Computed values

Crystal & Space group & System & Functional & Remark & Result & experiment \\
\hline
Br$_{2}$InP$_{2}$V & P-6m2, No. 187 & under uniaxial strain of -3% in the [1-100] direction & DFT (LDA) & - & D(E) averaged from about 0.2 eV below to about 0.2 eV above E$_{F}$ 0.533 states/eV per atom; strain energy per atom 3.510 meV atom⁻¹; uniaxial stress (+ tensile, − compressive) -1.669 GPa & - \\
NbO$_{6}$Sr$_{2}$Ti & I4/m, No. 87 & (001)-plane biaxial strain: +1.5% & DFT-PBEsol & - & D(E) averaged from about 0.2 eV below to about 0.2 eV above E$_{F}$ 0.213 states/eV per atom; strain energy per atom 5.298 meV atom⁻¹; half-trace of the in-plane stress tensor (compression negative) 4.826 GPa & - \\
AgPbAlAs2 & Pmmm & - & DFT (LDA) & - & D(E) averaged from about 0.2 eV below to about 0.2 eV above E$_{F}$ 0.373 states/eV per atom & - \\
AlGaNSb & Pmm2, No. 25 & - & AM05 & - & D(E) averaged from about 0.2 eV below to about 0.2 eV above E$_{F}$ 0.320 states/eV per atom; ⟨v$_{F}$⟩ 7.586 10⁵ m/s & - \\
hcp Hf & P63/mmc & - & DFT (r2SCAN) & - & D(E) averaged from about 0.2 eV below to about 0.2 eV above E$_{F}$ 0.668 states/eV per atom & - \\
2H-silver nickelate & P6$_{3}$/mmc, No. 194 & - & DFT-PBE & - & D(E) averaged from about 0.2 eV below to about 0.2 eV above E$_{F}$ 0.517 states/eV per atom; largest on-site spin moment 0.742 μ_B & AgNiO2 (2H hexagonal, charge-ordered sqrt3 x sqrt3 cell, P6322): ordered moment = 1.522 μB (for Ni, 4 K, neutron powder diffraction) \\
niobium nitride & Fm-3m, No. 225 & - & AM05 & - & D(E) averaged from about 0.2 eV below to about 0.2 eV above E$_{F}$ 0.479 states/eV per atom & - \\
cobalt monoboride & Pnma, No. 62 & - & DFT-PBE & doubtful & D(E) averaged from about 0.2 eV below to about 0.2 eV above E$_{F}$ 0.172 states/eV per atom & - \\